Computed values

Calculations on SrTiP2O8 (P-3m1) with PBEsol yield a volume per atom of 13.0 Å³/atom. In the lab, SrTiP2O8 (C2/c) shows a volume of 12.90 Å³/atom (293 K, diffraction).

Calculations on SrCaFeN2 (C2/m) with PBEsol (remark: not the ground state) yield a volume per atom of 16.6 Å³/atom.

With HSE06, we obtain for 1T-PdSe2 (P-3m1) a volume per atom of 20.3 Å³/atom. In experiments on PdSe2 (Pbca), the volume is 21.20 Å³/atom (diffraction).

With PET-OMat-S+D3(BJ) (machine-learned potential), we obtain for ordered Zr0.5Hf0.5S1.75Se0.25 (Cm) (under 2 GPa) a volume per atom of 21.7 Å³/atom.

With r2SCAN, we obtain for TiCo6Si5 (Cmmm) a volume per atom of 10.9 Å³/atom.

With PET-OMat-S (machine-learned potential), we obtain for NaGaP (C2/m) a volume per atom of 22.0 Å³/atom.

With EAM (force field), we obtain for CsCl-type TiCo a volume per atom of 14.2 Å³/atom.

Calculations on FeNiCu2 (P4mm) with LDA yield a volume per atom of 10.6 Å³/atom.

With r2SCAN+D3(BJ), we obtain for C10H4Cl4N2O2 (C2/c) (at 1.5 GPa) a volume per atom of 12.2 Å³/atom. Experimentally, C10H4Cl4N2O2 (C2/c) at ambient pressure has a volume of 13.57 Å³/atom (173 K, diffraction).

With SevenNet-0 (machine-learned potential), we obtain for Ti2FeCoNi2GaAl (Pmm2) a volume per atom of 12.5 Å³/atom.

With PET-OMat-S (machine-learned potential), we obtain for RhPt5Cu4 (P4/mmm) a volume per atom of 14.0 Å³/atom.

Calculations on Mg4Ta2Ni3Pd3 (P4/mmm) with r2SCAN+rVV10 yield a volume per atom of 14.7 Å³/atom.

With vdW-DF3-opt1, we obtain for Ru5RhAl6 (Cmmm) a volume per atom of 13.2 Å³/atom.

With r2SCAN+rVV10, we obtain for HfSeTe (P3m1) a volume per atom of 28.1 Å³/atom.

Calculations on TiPt8 (I4/mmm) (under uniaxial strain of -3% in the [110] direction) with PET-MAD-S 1.6 (machine-learned potential) yield a volume per atom of 15.1 Å³/atom. When unstrained TiPt8 (I4/mmm) is measured, the volume is 14.96 Å³/atom (diffraction).

Calculations on ordered Zr0.5Ti0.5O2 (Pmmm) (under uniaxial strain of -2.4% in the [010] direction) with r2SCAN yield a volume per atom of 11.5 Å³/atom.

With HSE06, we obtain for M'-YTaO4 a volume per atom of 12.3 Å³/atom. Experiment gives it a volume of 12.21 Å³/atom (diffraction).

Calculations on Sr2Zn2As3 (C2/m) with PET-OMAD-S (machine-learned potential) yield a volume per atom of 23.3 Å³/atom. Experiment gives it a volume of 23.86 Å³/atom (173 K, diffraction).

With PBEsol, we obtain for Ir2Pd2CoNi3Si4 (Fmm2) (chemically ordered, C2) a volume per atom of 12.2 Å³/atom.

With r2SCAN+rVV10, we obtain for WMo2O8 (P-3m1) (+1% biaxial strain in the (001) plane) a volume per atom of 15.0 Å³/atom.

Calculations on ZrICl (P1) (chemically ordered, P1) with rVV10 yield a volume per atom of 28.6 Å³/atom.

With r2SCAN+D3(BJ)-ATM+SOC, we obtain for chalcopyrite CuBSe2 (I-42d) a volume per atom of 16.7 Å³/atom.

Calculations on Hf4NbSe5Te5 (P3m1) with r2SCAN+rVV10 yield a volume per atom of 27.3 Å³/atom.

Calculations on RbVBr6 (F-43m) (under uniaxial strain of +1.5% in the [001] direction) with r2SCAN yield a volume per atom of 35.1 Å³/atom.

Calculations on FeSi-type PtAl (under uniaxial strain of +0.5% in the [110] direction) with HSEsol yield a volume per atom of 14.2 Å³/atom.

With PBEsol, we obtain for Hf2ZrVN4 (Pmmm) a volume per atom of 10.9 Å³/atom.

Calculations on Cr2Rh2CoNi (Pm) with PET-OMat-S (machine-learned potential) yield a volume per atom of 12.1 Å³/atom.

With PBEsol, we obtain for AuCu3-type LaSn3 a volume per atom of 26.5 Å³/atom. Experiment gives LaSn3 (Pm-3m) a volume of 27.17 Å³/atom (diffraction).

Calculations on Sc2CoRh3Sn2 (Fmmm) (under uniaxial strain of -1.5% in the [100] direction) with PET-OMat-S (machine-learned potential) yield a volume per atom of 16.4 Å³/atom.

With rev-vdW-DF2, we obtain for ZrGeSeTe3 (Cmc21) a volume per atom of 28.8 Å³/atom.

With GFN1-xTB (tight binding), we obtain for ordered Ga0.2Al0.8As (I-4m2) a volume per atom of 22.1 Å³/atom.

Calculations on inverse perovskite Ca3SnO (under uniaxial strain of +1.5% in the [111] direction) with HSE12s yield a volume per atom of 22.8 Å³/atom. In the lab, unstrained Ca3SnO (Pm-3m) shows a volume of 22.59 Å³/atom (diffraction).